| compound | symmetry | case | functional | volume [Å³ per atom] | lab value |
|---|---|---|---|---|---|
| beta-Sn3N4 | P63/m | +2% biaxial strain in the (0001) plane | PBEsol+D3 | 17.4 | - |
| orthorhombic Ru<sub>7</sub>Co | Amm2 | uniaxial [001] strain of -1% | PBEsol | 12.9 | - |
| cubic LaAlO<sub>3</sub> | Pm-3m | - | WC | 10.8 | volume = 11.11 Å³/atom (diffraction) |
| monoclinic Ta<sub>2</sub>S<sub>5</sub> | C2/m | - | PBE | 31.1 | - |
| RuFeTe2Se2 | P2/m | - | PET-OMat-S (machine-learned potential) | 20.1 | - |
| tetragonal ThFe<sub>4</sub>Al<sub>8</sub> | I4/mmm | - | PBEsol | 14.6 | - |
| MgHg3Ge2Se8 | C2 | - | PBEsol+D3(BJ) | 25.0 | - |
| Ta2NbSi6 | C222 | - | PBE | 14.7 | - |
| rhombohedral Cr<sub>6</sub>MoO<sub>12</sub> | R-3 | - | PBE+U | 10.5 | - |
| Cu2Te | Cmcm | - | PBE | 21.3 | - |
| monoclinic Nb<sub>2</sub>TiRe | P2/m | +2.4% equibiaxial strain in (001) | r²SCAN+D3(BJ) | 16.8 | - |
| tetragonal SrHfO<sub>3</sub> | P4/mbm | uniaxial [110] strain of +1.5% | r2SCAN | 13.8 | - |
| 2H-WSe<sub>2</sub> | P6<sub>3</sub>/mmc | uniaxial [1-100] strain of -1.6% | GFN1-xTB (tight binding) | 18.6 | unstrained WSe2 (P63/mmc): volume = 20.26 Å³/atom (diffraction) |
| cubic WO<sub>3</sub> | Pm-3m | +2% equibiaxial strain in (001) | PBE | 14.6 | unstrained WO3 (P21/c): volume = 13.22 Å³/atom (diffraction) |
| orthorhombic PtNi<sub>3</sub>Si<sub>4</sub> | Cmc2<sub>1</sub> | uniaxial [010] strain of -1.6% | WC | 12.7 | - |
| hexagonal close-packed Mg | - | -0.8% equibiaxial strain in (11-20) | PBEsol | 22.2 | unstrained Mg (P63/mmc): volume = 23.24 Å³/atom (diffraction) |
| Na2CO3 | C2/m | +2.4% biaxial strain in the (001) plane | MACE-MPA-0 (machine-learned potential) | 12.5 | unstrained Na2CO3 (C2/m): volume = 11.39 Å³/atom (110 K, diffraction) |
| β-RuTa | - | - | LDA | 15.1 | volume = 16.19 Å³/atom (diffraction) |
| half-Heusler TiNiGe | F-43m | - | SevenNet-0+D3(BJ) (machine-learned potential) | 14.8 | - |
| zinc-blende SiGe | F-43m | - | r2SCAN | 21.3 | - |
| trigonal Se | P3<sub>1</sub>21 | +1.5% equibiaxial strain in (0001) | PBEsol+D3(BJ) | 22.7 | unstrained Se (P3121): volume = 26.10 Å³/atom (diffraction) |
| monoclinic Ga<sub>2</sub>Sb<sub>2</sub>PAs<sub>3</sub> | Cm | - | PBEsol | 23.6 | - |
| orthorhombic GeS | Pnma | +1.2% biaxial strain in the (100) plane | rev-vdW-DF2 | 21.2 | unstrained GeS (Pnma): volume = 20.48 Å³/atom (diffraction) |
| rhombohedral Bi<sub>2</sub>RuFeO<sub>6</sub> | R3 | +1% equibiaxial strain in (0001) | PBEsol | 12.1 | - |